| compound | space group | case | experiment | theory | remark | result |
|---|---|---|---|---|---|---|
| ordered Si$_{0.5}$Ge$_{0.5}$ | P3m1 | - | - | DFT-PBEsol | - | lattice constant a 3.909 Å; lattice constant c 12.84 Å; density 3.937 g/cm³; mean distance to the nearest neighbour 2.391 Å; shortest distance from Ge to its first shell of neighbours 2.385 Å; longest distance from Ge to its first shell of neighbours 2.418 Å |
| ordered MoS$_{1.5}$Se$_{0.25}$Te$_{0.25}$ | Pm | 2 GPa | - | PBE+D3(BJ) | - | lattice constant a 5.509 Å; lattice constant b 3.185 Å; lattice constant c 12.13 Å; density 6.105 g/cm³; mean distance to the nearest neighbour 2.430 Å; shortest distance from Mo to its first shell of neighbours 2.385 Å |
| LiLa2RuO6 | P21/c | +0.75% uniaxial strain along [010] | LiLa2RuO6 (P21/c): a = 5.553, b = 5.601 Å (295 K, powder X-ray diffraction, on the paper's own axes) | DFT-PBE | not the ground state | lattice constant a 5.550 Å; lattice constant b 5.823 Å; lattice constant c 9.598 Å; density 6.309 g/cm³; mean distance to the nearest neighbour 2.072 Å; shortest distance from Ru to its first shell of neighbours 1.968 Å |
| WAsI | P-6m2 | 3 GPa | - | PBE+D3(BJ) | - | lattice constant a 3.315 Å; lattice constant c 12.58 Å; density 10.69 g/cm³; mean distance to the nearest neighbour 2.660 Å; shortest distance from W to its first shell of neighbours 2.541 Å; longest distance from W to its first shell of neighbours 2.780 Å |
| TiNbN$_2$ | C2/m | - | - | DFT (LDA) | - | lattice constant a 15.65 Å; lattice constant b 3.011 Å; lattice constant c 5.248 Å; density 7.203 g/cm³; mean distance to the nearest neighbour 2.115 Å; β of the conventional cell 109.3 ° |
| V$_2$AlO$_4$ | I4$_1$/amd | - | - | DFT-PBE | - | lattice constant a 5.847 Å; lattice constant c 8.321 Å; density 4.503 g/cm³; mean distance to the nearest neighbour 1.868 Å; shortest distance from O to its first shell of neighbours 1.788 Å; longest distance from O to its first shell of neighbours 1.788 Å |
| DyNi2B2 | C2/c, #15 | - | - | DFT-PBE | - | lattice constant a 8.391 Å; lattice constant b 5.261 Å; lattice constant c 6.851 Å; β of the conventional cell 126.9 ° |
| LiMnMo$_2$O$_8$ | C2/c | - | - | PBE+U | - | lattice constant a 9.406 Å; lattice constant b 11.76 Å; lattice constant c 4.906 Å; β of the conventional cell 92.40 ° |
| tin monocarbide | P6$_3$mc | - | - | DFT-PBEsol | - | lattice constant a 3.556 Å; lattice constant c 11.63 Å; density 6.818 g/cm³; mean distance to the nearest neighbour 2.177 Å; shortest distance from C to its first shell of neighbours 2.177 Å; longest distance from C to its first shell of neighbours 2.184 Å |
| Pb$_2$Si$_4$CGe$_5$ | P3m1 | 1.5 GPa | - | r2SCAN+rVV10 | - | lattice constant a 3.424 Å; lattice constant c 24.80 Å; density 5.947 g/cm³; mean distance to the nearest neighbour 2.362 Å; shortest distance from Pb to its first shell of neighbours 2.454 Å; longest distance from Pb to its first shell of neighbours 3.424 Å |
| GeSc$_2$Te$_4$ | F222 | - | - | DFT-PBEsol | - | lattice constant a 8.236 Å; lattice constant b 8.239 Å; lattice constant c 11.54 Å; density 5.708 g/cm³; mean distance to the nearest neighbour 2.884 Å |
| MnZnO$_2$ | Pmc2$_1$ | - | - | DFT-PBE | - | lattice constant a 3.336 Å; lattice constant b 5.789 Å; lattice constant c 5.392 Å; density 4.857 g/cm³; mean distance to the nearest neighbour 2.021 Å; shortest distance from O to its first shell of neighbours 2.006 Å |
| Ba2VOsO6 | P-3m1, #164 | - | - | PBE+U | - | lattice constant a 5.778 Å; lattice constant c 14.23 Å |
| CdSnSb2 | I-42d | +1.5% biaxial strain in the (001) plane | - | DFT-r2SCAN | - | lattice constant a 6.669 Å; lattice constant c 12.75 Å; density 5.560 g/cm³; mean distance to the nearest neighbour 2.845 Å; shortest distance from Cd to its first shell of neighbours 2.845 Å; longest distance from Cd to its first shell of neighbours 2.845 Å |
| ordered Ba$_{0.5}$Sr$_{0.5}$ZrS$_3$ | P-6m2 | 8 GPa | - | DFT-PBE | - | lattice constant a 6.529 Å; lattice constant c 5.976 Å; density 4.514 g/cm³; mean distance to the nearest neighbour 2.664 Å; shortest distance from S to its first shell of neighbours 2.512 Å; longest distance from S to its first shell of neighbours 2.515 Å |
| Co2CrFe3O8 | R-3m | -0.75% biaxial strain in the (0001) plane | - | DFT-PBE | - | lattice constant a 5.805 Å; lattice constant c 14.79 Å; density 5.373 g/cm³; mean distance to the nearest neighbour 1.927 Å; shortest distance from Fe to its first shell of neighbours 2.020 Å; longest distance from Fe to its first shell of neighbours 2.050 Å |